First-principles data

DFT-PBE predicts that monoclinic TiGeN2O (Cc, No. 9) has an atomic volume of 15.9 Å3/atom.

DFT-PBEsol gives Na2Be2O3 (P21/c) an atomic volume of 9.0 Å3/atom.

DFT-PBEsol predicts that monoclinic NiCu (C2/m, No. 12) has an atomic volume of 10.8 Å3/atom.

DFT-PBEsol predicts that orthorhombic LiGe2N3 (Cmc2_1, No. 36) has an atomic volume of 11.1 Å3/atom.

DFT-PBE gives tetragonal Co2NiAl (I4/mmm, No. 139) an atomic volume of 11.4 Å3/atom.

SevenNet-l3i5 (machine-learned potential) predicts that CaIrS2O (Cmcm) has an atomic volume of 16.9 Å3/atom.

rev-vdW-DF2 gives orthorhombic GeS (Pnma) an atomic volume of 20.9 Å3/atom. Experimentally, GeS (Pnma) has a volume of 20.54 Å³/atom (diffraction).

MACE-MPA-0 (machine-learned potential) gives cubic GaB3P4 (P-43m, No. 215) an atomic volume of 13.5 Å3/atom.

DFT-PBE gives monoclinic Mg2GeSiN4 (P2_1, No. 4) an atomic volume of 11.4 Å3/atom.

DFT-PBE predicts that rutile-type iridium dioxide has an atomic volume of 10.9 Å3/atom. Experiment gives it a volume of 10.68 Å³/atom (diffraction).

DFT-PBE gives Al7P3Sb3As (P1) an atomic volume of 24.8 Å3/atom.

PET-OMat-S+D3(BJ) (machine-learned potential) gives rhombohedral scandium(III) chloride (R-3, No. 148) an atomic volume of 25.8 Å3/atom. Measurements on it find a volume of 26.11 Å³/atom (293 K, diffraction).